Calculated properties

Compound; Space group; Case; Theory; Remark; Calculated bandgap [eV]; measured
chalcopyrite CdSiP2; -; fixed CdGeP2 cell; HSE06@PBE; -; 2.21; unstrained CdSiP2 (chalcopyrite, I-42d): band gap 2.2 eV (0 K)
In2GeGa2Te5; R3m; (0001)-plane biaxial strain: -1%; PBEsol; -; 0.00; -
RuPdSi; P-62m; -; r2SCAN; -; 0.00; -
MoNbTi2C4; P2/m; fixed Ti2HfMoC4 cell; r2SCAN; -; 0.00; -
TiHfSi2O8; I-4m2; -; PBE; -; 2.58; -
ZrSiO4; F-43m; -; HSE06@PBE; -; 6.48; ZrSiO4 (amorphous): band gap 6.0 eV
matlockite-type LaOI; -; -; HSE06@PBE; -; 5.38; band gap 4.82 eV (powder, diffuse reflectance)
Sn6C5Ge; Cm; -; PBEsol; -; 0.00; -
Pb3SnS2Se2; Pmmm; -1% uniaxial strain along [100]; revPBE; doubtful: so small a gap may close between the k-points; 0.09; -
PbCdPF; P-6m2; -; PW91; -; 0.00; -
Zr4C3N; R-3m; +1.6% biaxial strain in the (10-10) plane; PBE; -; 0.00; -
ZnCdF4; Cmmm; uniaxially strained by -3% along [100]; HSE06@PBE; -; 5.28; -
AlB4N4P; R3m; +0.75% biaxial strain in the (0001) plane; GFN1-xTB (tight binding); doubtful: so small a gap may close between the k-points; 0.09; -
VCl3; -; two-dimensional (2D) nanosheet; r2SCAN; -; 0.00; -
HfSiO4; F-43m; -; PBE0; -; 7.03; HfSiO4 (amorphous): band gap 6.0 eV
Ta3Se4S2; -; two-dimensional (2D) nanosheet, fixed Pt3Se4S2 cell; PBE; -; 0.00; -